NbRuIr (P63/mmc) by DFT-HSE06 → computed band gap 0.00 eV
Sr2TeI2 (R-3m) by PBE0+SOC → computed band gap 3.98 eV
SbNO (I2_12_12_1) by revM11 → computed band gap 7.61 eV
Ti-Ni-In compound Ti3Ni2In (P4/mmm) by DFT (LDA) → computed band gap 0.00 eV
La4Sc (R-3m), at 1 GPa by DFT-HSE06 → computed band gap 0.00 eV
Mg-Y-Cu-Ni compound Mg3Y6Cu2Ni (Cmmm), +1% (010) biaxial strain by DFT-HSE06 → computed band gap 0.00 eV
Ga2Al4N3P3 (Cm) by PBE0 → computed band gap 1.74 eV
Cu2GeS2Te (Cm) by PBE0-1/3 → computed band gap 2.25 eV
Nb-Ga compound Nb5Ga (P2/m), uniaxially strained by -1.5% along [100] by r²SCAN+D3(BJ) → computed band gap 0.00 eV
SrBaNBr (R-3m) by WC → computed band gap 1.44 eV
Fr2Na3Cl5 (francium sodium chloride) (C2/m) by DFT-HSE06 → computed band gap 5.67 eV
Co-Mn compound CoMn (Pm-3m) by GW (G0W0@PBE) → computed band gap 0.00 eV
GeSi2C2Sn (P3m1), strained +5.4% in shear between [1-100] and [11-20] by HSE12s → computed band gap 0.00 eV
Cs2HfBr5I (I4mm), -1% uniaxial strain along [110] by AM05 → computed band gap 2.69 eV
Ga2SbS4 (I4/m), +0.8% (001) biaxial strain by DFT-HSE06 (remark: doubtful: a missing or small moment may come from starting with too little spin, or none) → computed band gap 0.00 eV
MnBeZn2O4 (manganese beryllium zinc oxide) (I-42m), using the MgBeZn2O4 cell parameters by PBE0 → computed band gap 2.93 eV
MoSi (molybdenum silicide) (P4/nmm) by DFT (LDA) → computed band gap 0.00 eV
SrCuO2 (Cmcm), -3% biaxial strain in the (010) plane, other dimensions held by DFT-HSE06 (remark: doubtful: a missing or small moment may come from starting with too little spin, or none) → computed band gap 0.00 eV; vs lab value: SrCuO2 (Cmcm): optical gap 1.42 eV (roughly, for light polarised along the Cu–O chains, at 300 K, by optical absorption and photoreflectance, on a single crystal)
Li2CdSnSe4 (lithium cadmium tin selenide) (I-42m) by DFT-PBEsol → computed band gap 1.17 eV; vs lab value: Li2CdSnSe4 (Pna21): band gap 2.2 eV (powder, diffuse reflectance)
CsScGeBr6 (P312), at a pressure of 1 GPa by DFT-HSE06 → computed band gap 3.77 eV
ordered Mg0.4Zn0.6Se (I4/mmm) by DFT-HSE06 (remark: doubtful) → computed band gap 0.53 eV
γ-nickel(II) orthosilicate, +1.5% (111) biaxial strain by r²SCAN0 → computed band gap 6.23 eV
scandium disilicate (Sc2Si2O7) (P2_1/c), using the Y2Si2O7 cell parameters by DD-r²SCANH → computed band gap 7.74 eV
MgCu2B2 (magnesium copper boride) (I4/mmm) by r²SCAN+rVV10 → computed band gap 0.00 eV
La2PtRhP2 (P-6m2) by DFT-r2SCAN → computed band gap 0.00 eV
Zr-Nb-Al compound ZrNbAl6 (C2/m) by HISS → computed band gap 0.00 eV
alpha-Ti (P63/mmc), +1% uniaxial strain along [0001] by DFT-r2SCAN → computed band gap 0.00 eV; vs lab value: unstrained Ti (P63/mmc): band gap 0 eV (a metal, no gap)
SrMgO2 (strontium magnesium oxide) (P4/mmm) by DFT-HSE06 → computed band gap 3.43 eV
TlNbOBr4 (C2) by DFT-HSE06 → computed band gap 1.78 eV
InGa3Al2P6 (P3m1) by M05-2X → computed band gap 3.87 eV
ordered AlP0.5As0.5 (Pmc2_1) by DFT-HSE06 → computed band gap 2.38 eV
Ga2AlBAs4 (R3m) by HISS → computed band gap 1.13 eV